Computed values

Al2SeS in P-3m1, on the lattice of Ga2SeS by GW (G₀W₀@PBE) -> calculated smallest direct gap 3.294 eV
Zr3Si3N8 in R3, under biaxial strain of +2.4% in the (0001) plane by PBEsol -> energy relative to the unstrained cell 11.84 meV/atom, mean in-plane stress, positive in tension 6.251 GPa
Hf3Ti2NbN6 in Amm2 by PET-MAD-S 1.6 (machine-learned potential) -> lowest optical phonon at the zone centre (negative if imaginary) 92.93 cm⁻¹
Rb2MnTe2 in Ibam by SevenNet-l3i5 (machine-learned potential) -> volume 41 Å³/atom [experiment: volume = 39.08 Å³/atom (diffraction)]